Simulation summary

When LaYbTi2O6 (P4/mmm) is calculated with MACE-MPA-0 (machine-learned potential), the atomic volume is 11.9 Å3/atom.
When spinel zinc chromite (ferromagnetic order) is calculated with PBE+U, the maximum local spin moment is 2.847 μ_B.
When Bi₂Sb₂P₃I₃ (Cm, monoclinic) is calculated with GGA-PBEsol, the atomic volume is 30.5 Å3/atom.
We ran GGA-PBE on PtRuS₄ (Cmmm, orthorhombic) and found that its atomic volume is 18.3 Å3/atom.
We ran GGA-PBEsol on MoTiN₂ (P-6m2, hexagonal) and found that its lattice parameter a is 2.840 angstrom, its unit-cell edge length c is 5.525 angstrom, its crystal density is 7.394 g/cm³, its mean nearest-neighbour distance is 2.136 angstrom, its distance from molybdenum to the closest atom in its first coordination shell is 2.129 angstrom and its maximum first-shell bond length around molybdenum is 2.129 angstrom.
When SnInNaO₄ (Pmc2₁, orthorhombic) is calculated with r²SCAN, the formation energy per atom is -1.86 eV per atom.
When Ti₂ZrPb₃O₉ (Pm, monoclinic) is calculated with r²SCAN, the formation energy per atom is -2.63 eV per atom.
When AlGa₅As₆ (P3m1, trigonal) is calculated with LDA, the calculated band-gap energy is 0.50 eV.
When Cu₃Co₃Mg₂C₂ (P-4m2, tetragonal) (at 2.5 gigapascals) is calculated with r²SCAN, the lattice parameter a is 3.812 angstrom, the unit-cell edge length c is 7.570 angstrom, the crystal density is 6.644 g/cm³, the mean nearest-neighbour distance is 2.045 angstrom, the distance from magnesium to the closest atom in its first coordination shell is 2.610 angstrom and the maximum first-shell bond length around magnesium is 2.764 angstrom.
When ordered MgGe₀.₅Si₀.₅O₃ (Cc, monoclinic) ([100]–[010] shear strain: +3%) is calculated with GGA-PBEsol, the effective mass of electrons is 0.43 m_e.
When lanthanum scandium oxide (LaScO₃) (C2/m, monoclinic) (at 6 gigapascals) is calculated with GGA-PBE, the lattice parameter a is 13.02 angstrom, the b-axis length is 3.740 angstrom, the unit-cell edge length c is 6.273 angstrom, the crystal density is 5.627 g/cm³, the mean nearest-neighbour distance is 2.157 angstrom and the distance from oxygen to the closest atom in its first coordination shell is 1.965 angstrom. Experiment gives LaScO3 (perovskite, Pnma) at ambient pressure a density of 5.786 g/cm³ (from unit-cell volume).
When cubic perovskite barium ruthenium trioxide (with the lattice vectors of SrRuO₃) is calculated with r²SCAN, the magnetic moment per atom is 0.44 μB/atom. Measurements on unstrained BaRuO3 (3C cubic perovskite, Pm-3m) find a saturation moment per atom of 0.16 μB.
We ran PET-OMat-S (machine-learned potential) on BiTh₂N₂ (I4/mmm, tetragonal) (at 2 gigapascals) and found that its atomic volume is 23.0 Å3/atom. In experiments on BiTh2N2 (I4/mmm) at ambient pressure, the volume is 22.62 Å³/atom (diffraction).
When Ge2STe (Cm) (-3% biaxial strain in the (100) plane) is calculated with WC (remark: doubtful: the gap is so narrow that the bands may be crossed or inverted), the calculated smallest valence-to-conduction band gap at the same k-point is 0.320 eV.
We ran PET-MAD-S 1.6 (machine-learned potential) on rock-salt scandium mononitride (uniaxial [001] strain of +1.5%) and found that its elastic strain energy is 2.721 meV per atom and its uniaxial stress (+ tensile, − compressive) is 5.188 GPa.
We ran r²SCAN on ordered Ta₀.₂₅Nb₀.₇₅P (Pmm2, orthorhombic) (under biaxial strain of +2.4% in the (010) plane, other dimensions fixed) (remark: doubtful: the k-mesh, or the interpolation on it, may be too coarse) and found that its density of states within about 0.2 eV of the Fermi energy is 0.124 states/eV per atom.
We ran rev-vdW-DF2 on 1T-chromium diselenide (biaxial ε_∥ = -3%, (0001) plane) and found that its (0001) out-of-plane strain is 3.439 %.
We ran SCAN on Nb₂TiCN₂ (P3m1, trigonal) (remark: doubtful: it includes the strain energy of another functional's geometry) and found that its formation energy per atom is -1.20 eV per atom.
We ran MACE-MPA-0 (machine-learned potential) on Mg₂H₂GeO₅ (Imm2, orthorhombic) and found that its atomic volume is 12.8 Å3/atom.
We ran GGA-PBEsol on Sn₃Mg₅Na₂ (I4/mmm, tetragonal) (biaxial ε_∥ = +2.25%, (001) plane) and found that its lattice parameter a is 4.762 angstrom, its unit-cell edge length c is 22.82 angstrom, its crystal density is 3.361 g/cm³, its mean nearest-neighbour distance is 2.979 angstrom, its distance from magnesium to the closest atom in its first coordination shell is 2.860 angstrom and its maximum first-shell bond length around magnesium is 3.538 angstrom.
When HAlS2 (Pnma) is calculated with GGA-PBEsol (remark: doubtful), the atomic volume is 16.1 Å3/atom.
We ran GGA-PBEsol on ordered Cd₀.₁₂₅Zn₀.₈₇₅S (P3m1, trigonal) ([0001]–[1-100] shear strain: +3.6%) and found that its calculated smallest valence-to-conduction band gap at the same k-point is 1.411 eV.
We ran HSE06@PBE on InAlN2 (P3m1) (-1% biaxial strain in the (11-20) plane) and found that its calculated band-gap energy is 2.10 eV. In the lab, Al0.5In0.5N (alloy, wurtzite, P63mc) shows an optical gap of 2.56 eV (film, sputtered on sapphire, degenerate n-type 10^20-10^21 cm-3, Burstein-Moss shifted).
When Al₈NiLa₂ (P4/mmm, tetragonal) is calculated with GGA-PBE, the lattice parameter a is 4.368 angstrom, the unit-cell edge length c is 11.52 angstrom, the crystal density is 4.174 g/cm³, the mean nearest-neighbour distance is 2.831 angstrom, the distance from aluminum to the closest atom in its first coordination shell is 2.550 angstrom and the maximum first-shell bond length around aluminum is 3.214 angstrom.